According to GFN1-xTB (tight binding), V3WC4 (P4/mmm) has a VRH shear modulus G of 139.7 GPa, a VRH-averaged elastic modulus E of 358.7 GPa, an elastic tensor component C11 of 475.1 GPa, an elastic tensor component C12 of 231.9 GPa, an elastic tensor component C13 of 123.6 GPa and an elastic tensor component C33 of 575.8 GPa.

At the MACE-MPA-0 (machine-learned potential) level, NiCoPdV (Pmmm) shows a V/N of 12 Å3/atom.

At the SevenNet-0 (machine-learned potential) level, AgPt2IrO6 (R3) shows a lowest zone-center optical phonon frequency (negative if imaginary) of 52.48 cm^-1.

At the MACE-MPA-0 (machine-learned potential) level, Hf4NbN4 (I4/m) (remark: without LO-TO splitting) shows a maximum zone-center phonon frequency (no LO-TO splitting) of 511 cm^-1.

At the HSEsol level, TiGeO4 (P21/c) shows a calculated direct band gap of 3.078 eV.

According to r2SCAN meta-GGA, Ag3IrSr4 (R-3m) has an elastic tensor component C33 of 69.00 GPa, an elastic tensor component C44 of 16.96 GPa, a Poisson's ratio νH in the Hill approximation of 0.308, a longitudinal acoustic velocity (polycrystalline average) of 3.049 km s⁻¹, a polycrystalline transverse sound velocity of 1.605 km s⁻¹ and an elastic-constant Debye temperature TD of 177.0 K.

At the HSE06 hybrid DFT level, iron(III) antimonate (I41md) (biaxially strained by -2.4% in the (001) plane) shows a V/N of 11 Å3/atom.

According to GFN1-xTB (tight binding), Al2Ga2NAs3 (P-4m2) (biaxially strained by +2.25% in the (001) plane) has a ΔE vs. the undeformed cell of 5.752 meV per atom and an average of the two in-plane principal stresses (tension taken as positive) of 1.993 GPa.

At the r2SCAN meta-GGA level, Ag2SrSeTe (P3m1) (biaxially strained by +3% in the (10-10) plane) shows a ΔE vs. the undeformed cell of 10.87 meV per atom and an average of the two in-plane principal stresses (tension taken as positive) of 2.082 GPa.

According to PBEsol+SOC, AlAg6Co (P4/mmm) has a magnetic moment of 0.0 μB per atom.

At the EAM (force field) level, Fe4Au2Pd (Cmmm) shows a V/N of 14 Å3/atom.

At the rigid-ion Morse (force field) level, inverse spinel dimagnesium titanate (Imma) (biaxially strained by -1.5% in the (010) plane) shows a V/N of 11 Å3/atom.

According to HISS, Ir6FeW (P4/mmm) has a calculated band gap of 0.0 eV.

At the HSE06 hybrid DFT level, CsH3Cd2S2O10 (C2/m) shows a calculated band gap of 5.0 eV.

At the rigid-ion Morse (force field) level, BaSiO3 (P212121) (-2.4% biaxial strain in the (100) plane) shows a V/N of 16 Å3/atom.

At the GGA-PBEsol level, HgV (P21/m) shows a V/N of 17 Å3/atom.

According to GGA-PBEsol, Co2TaMg (Fm-3m) (in the MgTaRu2 lattice) has an elastic-constant Debye temperature TD of 355.6 K.

As measured, unstrained Ce2O3 (D5_2 type, trigonal, P-3m1) has a = 3.88, c = 6.06 Å. As measured, unstrained Ce2O3 (trigonal, P-3m1) has a density of 6.86 g/cm³. According to GGA-PBEsol, Ce2O3 (P-3m1) (-4.5% biaxial strain in the (11-20) plane) has an a of 3.708 angstrom, a unit-cell parameter c of 5.666 angstrom, a ρ of 7.739 g/cm³, a mean nearest-neighbour (NN) spacing of 2.310 angstrom, a min. O–1NN distance of 2.273 angstrom and a distance from oxygen to the furthest atom in its first coordination sphere of 2.638 angstrom.

According to GGA-PBEsol, Au6Sr2Ge (Fm-3m) has a V/N of 22 Å3/atom.

According to r2SCAN meta-GGA, Cd2PdY3 (P-3m1) has a V/N of 24 Å3/atom.

According to r2SCAN meta-GGA, CoPtSi (P4/nmm) (-0.75% uniaxial strain along [001]) has a V/N of 13 Å3/atom.

At the r2SCAN meta-GGA level, Sc5SbTe4 (Immm) shows an E_f of -1.3 eV/atom.

At the PBEsol+U+SOC level, Sn2Mn2Tm (I4/mmm) (in the TmMn2Ge2 lattice) shows a magnetic moment of 1.0 μB per atom.

According to SevenNet-0 (machine-learned potential), ordered Al0.125Sc0.875N (R-3m) has a lowest zone-center optical phonon frequency (negative if imaginary) of 72.19 cm^-1.

According to HSEsol, SnTiSr2O6 (Fm-3m) has a calculated band gap of 4.8 eV.

At the GGA-PBEsol level, Sn3P4 (P-43m) (biaxially strained by +0.8% in the (111) plane) shows an energy at which optical absorption first reaches 10 per micrometre of 1.450 eV, an optical reflectance for 589 nm light of 48.74 %, an index of refraction n for 589 nm light of 4.780, an extinction coefficient κ (λ = 589 nm) of 1.971, an index of refraction n for 193 nm light of 0.938 and an extinction coefficient κ (λ = 193 nm) of 2.445.

Experiment gives MnB (Cmcm) a saturation moment per atom of 0.77 μB (10 K, vibrating-sample magnetometry). At the optB88-vdW level, CrB-type manganese monoboride shows a magnetic moment of 0.8 μB per atom.

At the PET-OMat-S (machine-learned potential) level, Cr2WTaC4 (C2/m) shows an E_f of 0.0 eV/atom.

According to r2SCAN meta-GGA, TiPtNi2Si4 (Pm) has a D(E) averaged from about 0.2 eV below to about 0.2 eV above EF of 0.505 states/eV per atom.

According to GGA-PBEsol, FeLi4As2 (Immm) has a ρ of 2.483 g/cm³, a mean nearest-neighbour (NN) spacing of 2.429 angstrom, an a of 4.081 angstrom, a length of lattice vector b of 6.951 angstrom, a unit-cell parameter c of 11.01 angstrom and an average As-site bond length (first coordination sphere) of 2.252 angstrom.

According to DD-r2SCANH, HgZn3Se4 (I-42m) has a calculated direct band gap of 1.731 eV.

At the RPA@r2SCAN level, HfCdN2 (I41/amd) shows an E_f of -0.8 eV/atom.